Simulation summary

Within r²SCAN, the (11-20) surface of SnSi3C2Ge2 (P3m1) (9.1 Å film) is found to have an electron affinity of 4.5 eV.
Within r²SCAN, a neutral missing oxygen atom (site 3 of 4) in monoclinic LiNiP$_{2}$O$_{7}$ (C2, no. 5) (33-atom simulation cell) is found to have a largest shift of a host atom of 0.925 Å.
Within PBE, a neutral Al vacancy (next to 8 Al, 3 Nb and 1 Ta) in TaNbAl6 (C2/m) (24-atom cell, from the pure elements) is found to have a formation energy of 2.6 eV.
A neutral missing gallium atom (site 2 of 5) in triclinic InGa$_{5}$N$_{6}$ (P1, no. 1) (24-atom simulation cell) was studied in B3LYP (remark: doubtful: the run may have ended in a false, metastable or unconverged electronic or spin state), where its computed widest gap near the Fermi level equals 0.269 eV and its computed gap between filled and empty levels equals 0.000 eV.
The (11-20) surface of InGaN2 (P3m1) (10.1 Å film) was studied in PBEsol, where its mean distance to the nearest neighbour equals 1.961 Å, its distance between the film's outermost nuclei equals 8.769 Å and its shortest distance between two atoms equals 1.851 Å.
rhombohedral CdHgSTe (R3m, no. 160) was studied in Stillinger-Weber (force field), where its volume equals 29 Å³/atom.
The (100) surface of orthorhombic TaNbP$_{2}$ (Imm2, no. 44) (5.0 Å thick layer) was studied in MACE-MPA-0 (machine-learned potential), where its surface energy equals 2.0 J/m2.
A neutral Te-on-Se antisite in Ge3SSeTe (P3m1) (24-atom cell) was studied in LDA, where its computed widest gap near the Fermi level equals 0.234 eV and its computed gap between filled and empty levels equals 0.234 eV.
monoclinic NaLiO$_{4}$ (P2/m, no. 10) was studied in MACE-MPA-0 (machine-learned potential) (remark: without LO-TO splitting), where its highest zone-center phonon equals 1107 cm-1.
Within revTPSS, Al2PAs (R3m) is found to have a computed band gap of 1.4 eV.
The (10$\bar{1}$0) surface of hexagonal Mg$_{2}$PtSi (P6$_{3}$/mmc, no. 194) (3.7 Å thick layer) was studied in PBEsol, where its mean distance to the nearest neighbour equals 2.391 Å, its distance between the film's outermost nuclei equals 2.731 Å and its shortest distance between two atoms equals 2.175 Å.
The (110) surface of cubic Cs$_{2}$SiF$_{6}$ (Fm$\bar{3}$m, no. 225) (6.3 Å thick layer) was studied in PBEsol, where its ionization potential equals 7.9 eV.
The (110) surface of orthorhombic Fe$_{2}$PtNi (Pmmm, no. 47) (4.3 Å thick layer) was studied in PBE, where its mean distance to the nearest neighbour equals 2.475 Å, its distance between the film's outermost nuclei equals 2.276 Å and its shortest distance between two atoms equals 2.441 Å.
Within PBEsol, the (010) surface of orthorhombic InI (Cmcm, no. 63) (18.6 Å thick layer) is found to have an ionization potential of 4.5 eV.
Within PBEsol, the (110) surface of AgCuNiSn (F-43m) (8.7 Å film) is found to have a surface energy of 1.0 J/m2.
Within SevenNet-l3i5 (machine-learned potential), the (100) surface of orthorhombic BaSrCuO$_{3}$ (Pmmn, no. 59) (7.4 Å thick layer) is found to have a surface energy of 0.9 J/m2.
The (101) surface of Zr2Ni (I4/mcm) (10.0 Å film) was studied in PBEsol, where its density of states within about 0.2 eV of the Fermi level equals 1.156 states/eV per atom.
The (001) surface of altaite (PbTe) (16.1 Å thick layer) was studied in r²SCAN, where its ionization potential equals 4.6 eV. As measured, PbTe (Fm-3m) has an ionisation energy of 5 eV (photoemission threshold).
The (111) surface of L12 Fe$_{3}$Ni (4.0 Å thick layer) was studied in PET-OMat-S (machine-learned potential), where its surface energy equals 2.1 J/m2.
The (010) surface of orthorhombic RbYCdAs$_{2}$ (Cmc2$_{1}$, no. 36) (15.0 Å thick layer) was studied in PBEsol, where its surface energy equals 0.9 J/m2.
The (110) surface of TiVMnCo (P4mm) (8.3 Å film) was studied in PET-OMat-S (machine-learned potential), where its surface energy equals 2.3 J/m2.
The (11$\bar{2}$0) surface of trigonal PdNiSi (P3m1, no. 156) (5.9 Å thick layer) was studied in r²SCAN, where its computed band gap equals 0.0 eV.
Within SevenNet-0 (machine-learned potential), monoclinic CoNiGeSi (P2$_{1}$/m, no. 11) is found to have a shear modulus (Hill average) of 32.56 GPa and a Young's modulus (Hill average) of 90.84 GPa.
Within LDA, a sheet of scacchite (MnCl2) (R-3m) (1 layer) (remark: not the ground state) is found to have an electron affinity of 5.1 eV.
Within r²SCAN, neutral titanium on the silicon site (site 2 of 2) in trigonal TiSiC$_{2}$ (P3m1, no. 156) (32-atom supercell, -1.5% in-plane biaxial strain, (0001)-oriented in the ordered crystal's frame, pure-element reservoirs) (remark: doubtful: it includes the strain energy of another functional's geometry) is found to have a formation energy of 0.4 eV.
The (11$\bar{2}$0) surface of rhombohedral ScInO$_{3}$ (R3c, no. 161) (10.8 Å thick layer) was studied in HSEsol, where its computed band gap equals 3.4 eV.
Within PBE, the (110) surface of BC2N (P2221) (10.2 Å film) is found to have a computed band gap of 0.3 eV. Measurements on bulk BC2N (phase not stated) find a band gap of 2.0 eV.
Within PBEsol, Hg substituting for In in InBr (Cmcm) (1 in 12) is found to have a computed widest gap near the Fermi level of 0.836 eV and a computed gap between filled and empty levels of 0.000 eV. When undoped InBr (Cmcm) is measured, the band gap is 2.13 eV (single crystal, 2 K, wavelength-modulated absorption).
A free-standing 2D crystal of AlN was studied in vdW-DF-cx, where its electron affinity equals 2.5 eV.
Within PBE, neutral niobium on the hafnium site in trigonal HfNb$_{3}$Al$_{2}$C$_{2}$ (P3m1, no. 156) (32-atom simulation cell, with respect to the elemental phases) is found to have a formation energy of 0.3 eV.
Within PBE, the (0001) surface of beta-Si$_{3}$N$_{4}$ (P6$_{3}$/m, no. 176) (4.4 Å thick layer) (remark: doubtful: it includes the strain energy of another functional's geometry) is found to have a surface energy of 2.8 J/m2. Experiment gives Si3N4 (phase not stated) a mean surface energy of 1.8 J/m² (clean powder).
Within PBE, Te substituting for Sb (site 1 of 4) in Ga5AsSb4 (R3m) (6.25% Te) is found to have a density of states within about 0.4 eV of the Fermi level of 0.086 states/eV per atom.